Formula & Space group & Case & Method & Result & experimental value \\
\hline
CaMnGeO4 & Pnma & - & r2SCAN+U & maximum local magnetic moment 4.20 μ_B; μ_0M_s 0.00 T; min(E_non-FM) − EFM -14 meV per magnetic atom & - \\
Cs11Sb3O13 & P-1 & - & HSE06 hybrid DFT & computed E_gap 2.29 eV & - \\
LiYS2 & R-3m, #166 & - & r2SCAN+rVV10 & formation energy from the elements -2.14 eV per atom & - \\
In8SeS5Cl6 & P31m & - & an optimally tuned hybrid with spin-orbit coupling & computed E_gap 3.06 eV & - \\
NiPd4 & I4/mmm, #139 & point defect V_Ni^0, nickel-rich environment & r2SCAN meta-GGA & formation enthalpy 1.09 eV & - \\
VO2(M1) & P2_1/c, #14 & spin-unpolarized & r2SCAN meta-GGA & formation energy from the elements -2.57 eV per atom & VO2 (monoclinic, P21/c): formation enthalpy -713.8 kJ/mol (298 K) \\
NaNiVO4 & P4_122, #91 & - & HSE06 hybrid DFT & computed E_gap 4.11 eV & - \\
Tl2TiO3 & P-1, #2 & - & HSEsol & magnetic moment per atom 0.00 μB/atom & - \\
Li4Ca3Si2N6 & P-1, #2 & - & HSE06 hybrid DFT & computed smallest direct gap 4.14 eV & - \\
K2NiF4-type Sr2TiO4 & - & - & HSE06 hybrid DFT & computed smallest direct gap 3.72 eV; bandgap calculated with spin–orbit coupling (SOC) 3.54 eV & band gap 3.52 eV (powder, 295 K, diffuse reflectance) \\
HoGa2 & Imma, #74 & (011) surface plane & r2SCAN meta-GGA & E_vac − EF 4.33 eV & - \\
BaThCuZnSi2 & P2_1/m, #11 & - & r2SCAN meta-GGA & formation energy from the elements -0.56 eV per atom & - \\